r²SCAN+D3 gives Ni3S4 (space group Fd-3m) (remark: D3 may have made this false) an E_form of -0.51 eV/atom. In experiments on Ni3S4 (Fd-3m), the formation enthalpy is -301.11 kJ/mol, or -0.44583 eV/atom (298 K).

HSE06 predicts that chalcopyrite ZnSiP2 (space group I-42d) has a cell length a of 5.403 Å and a c lattice constant of 10.461 Å. In experiments on it, a = 5.399, c = 10.435 Å (chalcopyrite, single crystal, 298 K, mean of two crystals).

PBE gives orthorhombic EuGa2Se4 (space group No. 70) a net magnetization of 0.50 μB per atom.

r²SCAN0 predicts that hexagonal NiS has an E_form of -1.04 eV/atom. In the lab, it shows a formation enthalpy of -92.8 kJ/mol (NiAs type, 298 K).

r²SCAN+D4 predicts that TmIn3 (space group Pm-3m) has a cell length a of 4.557 Å. Measurements on it find a = 4.549 Å (diffraction).

r²SCAN+rVV10 predicts that rhombohedral Cr2(SO4)3 (space group No. 148) has a cohesive energy per atom of 4.76 eV/atom.

DD-r²SCANH with spin-orbit coupling predicts that cubic perovskite KTaO3 (geometry: r2SCAN) has a calculated bandgap of 4.12 eV. Experimentally, KTaO3 (Pm-3m) has a band gap of 3.5 eV (powder, diffuse reflectance).

BLYP gives trigonal EuMg2Sb2 (space group No. 164) a site-resolved spin magnetic moment of Eu of 6.91 Bohr magnetons.

rev-vdW-DF2 predicts that cubic Al (space group No. 225) has an isotropic shear modulus of 28.0 GPa, a Young's modulus of a randomly oriented polycrystal of 74.9 GPa, an isotropic transverse contraction ratio of 0.336, an elastic stiffness constant C11 of 110 GPa, an elastic stiffness constant C12 of 59.4 GPa and an elastic stiffness constant C13 of 59.4 GPa. In experiments on it, the shear modulus is 26 GPa (bulk), the Young's modulus is 70 GPa (thin rod), the Poisson's ratio is 0.33 (>99.5% pure), the C11 is 106.43 GPa (fcc, single crystal, 300 K, adiabatic) and the C12 is 61 GPa (fcc, single crystal, 298 K).

OFR2 gives orthorhombic BeBr2 (space group No. 72) an atomic volume of 26.7 Å^3/atom. Experiment gives BeBr2 (Ibam) a volume of 26.77 Å³/atom (diffraction).

PBE+U predicts that ZnCo2O4 (space group Fd-3m) (remark: the highest polar mode's) has a transverse optical phonon frequency at the Γ point of 640 1/cm.

LDA gives tetragonal LaOCl an E_form of -3.48 eV/atom. When it is measured, the formation enthalpy is -1018.8 kJ/mol (tetragonal, 298 K).

revPBE predicts that wurtz-kesterite Li2ZnSnSe4 has a calculated bandgap of 1.58 eV. In the lab, it shows a band gap of 2.0 eV (monoclinic).

MS2 predicts that tetragonal Cs2Ag2TiS4 (space group No. 132) has an atomic volume of 27.9 Å^3/atom. In the lab, it shows a volume of 27.35 Å³/atom (153 K, diffraction).

PBE+D3 predicts that cubic PrRu4P12 (space group No. 204) has an isotropic shear modulus of 106 GPa, a Young's modulus of a randomly oriented polycrystal of 264 GPa, an isotropic transverse contraction ratio of 0.252, an elastic stiffness constant C11 of 316 GPa, an elastic stiffness constant C12 of 108 GPa and an elastic stiffness constant C13 of 108 GPa.

r²SCAN+D4 gives tetragonal LaPd2As2 (space group No. 139) a longitudinal wave velocity vl of 4.49 km s⁻¹, a S-wave velocity VS of 2.23 km s⁻¹ and a θD of 276 K. When LaPd2As2 (I4/mmm) is measured, the Debye temperature is 261 K (calorimetric, low-temperature specific heat).